compound  symmetry  system  experiment  theory  remark  result
FeMn5  P4/mmm  -  -  SevenNet-l3i5 (machine-learned potential)  -  polycrystalline shear modulus in the Voigt-Reuss-Hill approximation 89.18 GPa; Hill Young's modulus EH 240.0 GPa; elastic stiffness constant C11 449.7 GPa; elastic stiffness constant C12 126.1 GPa; elastic stiffness constant C13 232.0 GPa; elastic stiffness constant C33 275.7 GPa
InB3N2As2  No. 187  -  -  rev-vdW-DF2  -  N(E) within ~0.2 eV of EF 0.390 states/eV per atom
Co2Ni3Al3  Amm2  at 5 GPa  -  BEEF-vdW  -  mean atomic volume 11.4 Å³/atom
LuIn3  Pm-3m  -  -  SevenNet-l3i5 (machine-learned potential)  -  bulk elastic modulus 53 GPa
BaNiSn2  No. 63  -  -  HSE  -  computed VBM–CBM gap 0.00 eV
MnCo2Ni9  No. 123  P = 4 GPa  -  MACE-MPA-0 (machine-learned potential)  -  bulk elastic modulus 224 GPa
ordered Mg0.25Zn0.75Se  No. 215  -  -  evGW0@r2SCAN  -  computed VBM–CBM gap 3.20 eV
Ir2Rh4Al3Sn3  No. 47  -  -  GGA-PBEsol  -  Debye temperature ΘD from the average sound velocity 240.8 K
Ta2PtSi2  No. 71  -  -  HSE  -  computed VBM–CBM gap 0.00 eV
Te  No. 148  -  Te (P3121): volume 33.99 Å³/atom (diffraction)  LDA  doubtful: it relaxed to a cell whose proportions differ from the given one's by over 8%  mean atomic volume 32.1 Å³/atom
Rb2AgHoF6  No. 87  same cell size and shape as Rb2NaHoF6  -  GGA-PBEsol  -  magnetic moment per atom 0.40 μB per atom
L12 Fe3Ga  Pm-3m  -1.5% uniaxial strain along [111]  unstrained Fe3Ga (Fm-3m): ordered moment 1.5 μB (for Fe, 298 K, site A)  HISS  doubtful: the cells may be in different spin or electronic states, so their differences needn't come from the stated change  N(E) within ~0.2 eV of EF 0.372 states/eV per atom; spin polarization near the Fermi level -39.03 %; max. atomic spin moment ms 2.885 μ_B